Calculated properties

Q: What does r2SCAN give for Y2VRu3 (P63/mmc, hexagonal)?
A: The mean atomic volume is 17.6 Å³ per atom.

Task: estimate the r2SCAN result for YMgZn2Ga2 (P-3m1, trigonal).
Answer: mean atomic volume 18.4 Å³ per atom

Q: What does r2SCAN give for Ca2LaPaN4 (P2/m)?
A: The mean atomic volume is 16.3 Å³ per atom.

Q: What does r2SCAN+U give for Cs2NaCeF6 elpasolite?
A: The mean atomic volume is 19.5 Å³ per atom.

Task: estimate the r2SCAN result for Y3ScCu2 (Pmc21, orthorhombic).
Answer: mean atomic volume 24.3 Å³ per atom

Q: What does r2SCAN give for Mg4IrGa (I4/mcm, tetragonal)?
A: The mean atomic volume is 19.2 Å³ per atom.

Q: What does r2SCAN+rVV10 give for Rb3La2CeS6 (C2/m, monoclinic)?
A: The mean atomic volume is 30.1 Å³ per atom.

Q: What does r2SCAN+rVV10 give for RbCuCl3 (Pbcn)?
A: The mean atomic volume is 24.7 Å³ per atom.
In the lab, it shows a volume of 25.63 Å³/atom (diffraction).